Relaxed structures from a DFT study of Ti on Hf's site in HfS2 (P-3m1)

They can include metastable forms and reference structures, such as a clean host or a free molecule. Learned potentials proposed many of the starting structures, and made any amorphous part.

A periodic cell (Hf17S36Ti, charge -1, net moment 1 μB), relaxed in DD-RSH-CAM:
54
Lattice="10.8913 0 0 5.4457 9.4321 0 0 0 11.7602" pbc="T T T"
Hf 7.252 6.325 0.018
Hf 10.899 6.306 0.036
Hf 14.538 6.327 0.021
S 3.634 2.107 1.42
S 7.261 2.105 1.423
S 10.895 2.059 1.395
S 5.447 5.231 1.433
S 9.077 5.227 1.427
S 12.706 5.225 1.43
S 7.25 8.397 1.429
S 10.89 8.405 1.427
S 14.534 8.393 1.426
S 1.815 1.049 4.442
S 9.078 1.047 4.439
S 5.45 1.051 4.443
S 3.633 4.193 4.445
S 7.264 4.191 4.445
S 10.892 4.191 4.441
S 5.445 7.34 4.441
S 9.077 7.337 4.447
S 12.712 7.339 4.441
Hf 3.632 0.005 5.877
Hf 7.266 0.002 5.876
Hf 10.891 0.001 5.876
Hf 1.815 3.144 5.877
Hf 5.448 3.145 5.881
Hf 9.079 3.139 5.876
Hf 3.634 6.291 5.877
Hf 7.256 6.29 5.877
Hf 10.899 6.288 5.874
S 3.631 2.099 7.313
S 7.263 2.096 7.313
S 10.894 2.095 7.312
S 5.444 5.24 7.315
S 9.078 5.24 7.305
S 12.712 5.24 7.311
S 7.262 8.387 7.31
S 10.894 8.385 7.308
S 14.523 8.385 7.312
S 1.804 1.043 10.328
S 5.449 1.038 10.329
S 9.087 1.041 10.323
S 3.63 4.212 10.323
S 7.266 4.213 10.323
S 10.889 4.215 10.319
S 9.079 7.33 10.326
S 12.704 7.332 10.326
S 5.442 7.378 10.358
Hf 5.443 3.138 11.719
Hf 9.088 3.111 11.732
Hf 12.688 3.113 11.73
Ti 0.002 0.002 11.759
Hf 7.318 0.003 11.756
Hf 9.022 9.43 11.754

A periodic cell (Hf17S36Ti, charge -2), relaxed in DD-RSH-CAM:
54
Lattice="10.8913 0 0 5.4457 9.4321 0 0 0 11.7602" pbc="T T T"
Ti 0.013 0.003 0.016
Hf 7.309 0.002 0
Hf 9.105 3.115 0.002
Hf 3.656 6.327 0.005
Hf 7.252 6.319 0
Hf 10.905 6.294 0.029
S 10.89 2.017 1.408
S 3.63 2.094 1.442
S 7.258 2.097 1.434
S 5.444 5.239 1.436
S 9.076 5.233 1.426
S 12.722 5.229 1.441
S 7.201 8.404 1.408
S 10.894 8.393 1.439
S 14.571 8.414 1.417
S 1.81 1.051 4.432
S 5.45 1.061 4.447
S 9.089 1.05 4.441
S 3.638 4.199 4.448
S 7.266 4.193 4.442
S 10.884 4.192 4.428
S 5.456 7.335 4.444
S 9.07 7.338 4.428
S 12.713 7.344 4.443
Hf 3.631 0 5.875
Hf 7.259 0.003 5.873
Hf 5.444 3.145 5.885
Hf 9.08 3.141 5.886
Hf 12.704 3.144 5.874
Hf 7.269 6.286 5.887
Hf 10.891 6.288 5.871
Hf 14.52 6.289 5.878
Hf 5.451 9.428 5.888
S 3.628 2.093 7.327
S 7.253 2.092 7.319
S 10.896 2.092 7.317
S 5.439 5.241 7.321
S 9.083 5.237 7.317
S 12.706 5.239 7.324
S 7.27 8.376 7.318
S 10.894 8.38 7.325
S 14.51 8.38 7.314
S 1.746 1.016 10.329
S 5.454 1.049 10.335
S 3.633 4.204 10.334
S 7.277 4.195 10.328
S 10.892 4.201 10.314
S 9.082 7.334 10.314
S 12.715 7.34 10.328
S 9.162 1.015 10.357
S 5.458 7.417 10.357
Hf 3.585 0.003 11.75
Hf 1.797 3.106 11.748
Hf 5.441 3.14 11.736

A periodic cell (Hf17S36Ti, charge -2, net moment 2 μB), relaxed in DD-RSH-CAM:
54
Lattice="10.8913 0 0 5.4457 9.4321 0 0 0 11.7602" pbc="T T T"
Ti 0.004 0.001 0.002
Hf 7.317 0.002 0.003
Hf 3.652 6.323 0.022
Hf 7.256 6.322 0.017
Hf 10.898 6.298 0.042
S 3.636 2.103 1.424
S 7.267 2.106 1.428
S 10.897 2.055 1.404
S 5.454 5.227 1.435
S 9.076 5.225 1.435
S 12.713 5.227 1.438
S 7.249 8.391 1.43
S 10.896 8.398 1.434
S 14.538 8.39 1.429
S 1.816 1.056 4.435
S 5.446 1.057 4.438
S 9.079 1.055 4.436
S 3.63 4.202 4.439
S 7.262 4.201 4.441
S 10.893 4.201 4.437
S 5.447 7.347 4.438
S 9.078 7.347 4.437
S 12.707 7.346 4.435
Hf 0.003 0 5.88
Hf 3.631 0.001 5.88
Hf 7.263 -0.001 5.879
Hf 1.815 3.14 5.879
Hf 5.446 3.143 5.883
Hf 9.079 3.14 5.88
Hf 3.632 6.291 5.88
Hf 7.263 6.291 5.88
Hf 10.893 6.289 5.878
S 3.63 2.086 7.324
S 7.263 2.086 7.322
S 10.894 2.085 7.324
S 5.448 5.233 7.322
S 9.079 5.23 7.32
S 12.708 5.229 7.319
S 7.263 8.376 7.324
S 10.893 8.376 7.321
S 14.524 8.377 7.323
S 1.803 1.042 10.33
S 5.452 1.036 10.332
S 9.095 1.04 10.332
S 3.632 4.208 10.328
S 7.272 4.207 10.325
S 10.889 4.21 10.32
S 9.081 7.324 10.326
S 12.708 7.33 10.336
S 5.448 7.375 10.357
Hf 1.798 3.114 11.737
Hf 5.448 3.137 11.72
Hf 9.095 3.114 11.742
Hf 9.028 9.426 11.756

A periodic cell (Hf17S36Ti, charge +2), relaxed in DD-RSH-CAM with forces of up to 0.13 eV/Å left:
54
Lattice="10.8913 0 0 5.4457 9.4321 0 0 0 11.7602" pbc="T T T"
Ti 5.235 9.048 0.009
Hf 5.516 3.124 0.074
Hf 7.312 6.261 0.08
Hf 9.096 9.425 0.268
S 11.232 1.782 0.919
S 7.42 2.09 1.361
S 9.136 5.102 1.354
S 5.444 5.245 1.443
S 7.098 8.34 1.442
S 14.514 8.4 1.449
S 3.652 2.209 1.494
S 12.708 5.359 1.491
S 10.93 8.374 1.502
S 1.819 1.046 4.436
S 5.446 1.056 4.437
S 9.084 1.052 4.426
S 7.258 4.194 4.447
S 10.892 4.182 4.433
S 5.455 7.338 4.442
S 9.067 7.343 4.435
S 12.716 7.344 4.435
S 3.644 4.189 4.453
Hf 0 0.002 5.877
Hf 3.64 0.003 5.879
Hf 7.261 0.01 5.874
Hf 1.82 3.141 5.88
Hf 5.457 3.138 5.893
Hf 9.071 3.142 5.878
Hf 3.638 6.293 5.879
Hf 7.266 6.289 5.884
Hf 10.89 6.294 5.863
S 3.63 2.093 7.332
S 7.271 2.091 7.33
S 10.891 2.096 7.321
S 5.449 5.242 7.325
S 9.087 5.24 7.313
S 12.704 5.246 7.305
S 7.265 8.395 7.325
S 10.901 8.384 7.31
S 14.519 8.392 7.312
S 9.129 0.873 10.307
S 3.744 4.23 10.277
S 7.24 4.21 10.266
S 10.985 4.264 10.278
S 5.458 7.331 10.311
S 12.716 7.324 10.299
S 5.306 1.035 10.392
S 9.022 7.474 10.401
S 1.394 1.185 10.846
Hf 9.066 3.13 11.489
Hf 7.221 0.009 11.668
Hf 10.854 6.338 11.693
Hf 2.003 3.471 11.758
Hf 3.642 6.305 11.758

A periodic cell (Hf17S36Ti, charge +1, net moment 1 μB), relaxed in DD-RSH-CAM:
54
Lattice="10.8913 0 0 5.4457 9.4321 0 0 0 11.7602" pbc="T T T"
Hf 5.508 3.131 0.046
Hf 7.283 6.265 0.03
Hf 3.704 6.379 0.014
Ti 5.237 9.067 0.005
Hf 9.081 9.425 0.254
S 11.255 1.815 0.908
S 7.404 2.11 1.376
S 9.113 5.109 1.358
S 7.134 8.315 1.444
S 3.664 2.212 1.489
S 5.465 5.237 1.457
S 12.689 5.343 1.497
S 10.893 8.375 1.519
S 14.408 8.351 1.485
S 1.82 1.053 4.431
S 5.45 1.055 4.438
S 9.087 1.056 4.433
S 3.636 4.191 4.445
S 7.265 4.192 4.446
S 10.897 4.186 4.429
S 5.453 7.338 4.446
S 9.076 7.337 4.438
S 12.714 7.337 4.438
Hf 0.007 0.004 5.878
Hf 3.637 0.003 5.874
Hf 7.265 0.001 5.874
Hf 1.819 3.146 5.879
Hf 5.451 3.146 5.884
Hf 9.082 3.148 5.882
Hf 3.636 6.289 5.879
Hf 7.268 6.289 5.884
Hf 10.897 6.288 5.87
S 3.63 2.094 7.326
S 7.27 2.092 7.318
S 10.898 2.097 7.326
S 5.451 5.242 7.319
S 9.087 5.244 7.32
S 12.709 5.242 7.313
S 7.268 8.393 7.324
S 10.896 8.384 7.31
S 14.527 8.387 7.311
S 7.26 4.181 10.243
S 9.081 0.9 10.302
S 3.757 4.222 10.263
S 10.972 4.276 10.276
S 5.46 7.223 10.264
S 12.7 7.331 10.316
S 5.312 1.027 10.396
S 9.04 7.468 10.391
S 1.411 1.216 10.852
Hf 9.068 3.128 11.513
Hf 2.026 3.508 11.74
Hf 10.857 6.329 11.725
Hf 12.681 9.43 11.716
